Computed values

Q: What does PBE+D3(BJ) give for a sheet of 3R-NbSe2 (R3m) (2 layers)?
A: The work function is 5.6 eV.
In the lab, NbSe2 (P63/mmc) shows a work function of 5.9 eV.